Within PBEsol, KNa2POS3 in Cm, No. 8 (+4.5% biaxial strain parallel to (001)) is found to have a static k value of 8.2.
Within PET-MAD-S 1.6 (machine-learned potential), GaAl2NP2 in Cm is found to have a frequency of the lowest Γ-point optical mode (negative values denote imaginary frequencies) of 141.4 cm-1.
Nb6RuAu in Pm-3 was studied in SevenNet-l3i5 (machine-learned potential) (remark: without LO-TO splitting), where its highest optical phonon frequency at Γ equals 240 cm-1.
CdHgZn2S4 in Cm (-1.5% uniaxial strain along [010]) was studied in PBEsol, where its frequency of the lowest Γ-point optical mode (negative values denote imaginary frequencies) equals 27.76 cm-1.
PdAu7 in Fm-3m, No. 225 was studied in r2SCAN, where its density equals 17.95 g cm⁻³, its average distance from each atom to its closest neighbor equals 2.896 Å, its lattice parameter a equals 8.190 Å and its mean Au-site bond distance (CN = 12) equals 2.896 Å.
Within CHGNet 0.3.0+D3(BJ) (machine-learned potential), strontium dialuminate (SrAl4O7) in C2/c, No. 15 (+1% biaxial strain parallel to (001)) is found to have a V/N of 13.4 Å³/atom. In experiments on unstrained SrAl4O7 (C2/c), the volume is 13.03 Å³/atom (diffraction).
LiZn2InSe4 in I-42m was studied in r2SCAN, where its electron effective mass equals 0.17 m_e.
Within GW (G0W0@r²SCAN), ordered Cd0.5Hg0.5Te in P-4m2, No. 115 (3:3 superlattice) is found to have a theoretical energy band gap of 0.52 eV.
Within PBEsol, Ge2SnSSe2 in I4mm, No. 107 is found to have a theoretical energy band gap of 0.21 eV.
cubic perovskite BaMoO3 in Pm-3m (-1% uniaxial strain along [001]) was studied in PET-OMat-S (machine-learned potential), where its energy relative to the unstrained structure equals 0.475 meV/atom and its stress along the uniaxial loading direction (positive for tension) equals -1.273 GPa.
Fe8SbAs2P in Imm2, No. 44 was studied in HSE06 (remark: doubtful: the cell isn't fully relaxed), where its formation energy per atom equals -0.07 eV per atom.
Within PET-MAD-S 1.6 (machine-learned potential), ordered Si1.5Sn0.5C in Cm, No. 8 is found to have a V/N of 15.7 Å³/atom.
Within r2SCAN, TiRh2Al3 in P4/mmm (+0.75% biaxial strain in the (001) plane) is found to have a lattice parameter a of 2.968 Å, a c-axis length of 9.726 Å, a density of 6.485 g cm⁻³, an average distance from each atom to its closest neighbor of 2.614 Å, a smallest first-neighbour distance of titanium of 2.816 Å and a longest center-to-vertex distance in the Ti coordination polyhedron of 2.968 Å.
Sn8SSe3Te4 in R-3m, No. 166 (with the lattice vectors of Pb8SSe3Te4) was studied in HSE06, where its theoretical energy band gap equals 0.20 eV.
Within PBEsol, Mg5AsP7 in Cm (remark: doubtful) is found to have a static k value of 23.5.
Zr3RhGa5 in P-62m, No. 189 was studied in r2SCAN, where its V/N equals 17.2 Å³/atom.
ordered Rb0.75Na0.25I2 in Cm, No. 8 was studied in PBEsol, where its θ_D from elastic constants equals 73.39 K.
Within LAK, KNCO in R3m, No. 160 is found to have a formation energy per atom of -1.15 eV per atom.
CdSn2O5 in Cmcm, No. 63 was studied in r2SCAN, where its V/N equals 14.1 Å³/atom.
AlScN2 in C2/m (+1.5% biaxial strain in the (100) plane) was studied in LDA, where its theoretical smallest direct gap equals 1.129 eV.
Li2GeSSe2 in Imm2, No. 44 was studied in PBEsol (remark: doubtful: the gap is so narrow that the bands may be inverted), where its hole effective mass (harmonic mean over directions) equals 0.763 m_e.
Within r2SCAN, VMo2NbC4 in Cmmm is found to have a V/N of 10.2 Å³/atom.
Mg2NiO3 in P-3m1, No. 164 was studied in PBEsol, where its maximum local spin moment equals 1.554 μB.
Within revTPSS, Ga2AlInAs3Sb in Cm, No. 8 (+2% biaxial strain parallel to (100)) is found to have a theoretical energy band gap of 0.15 eV.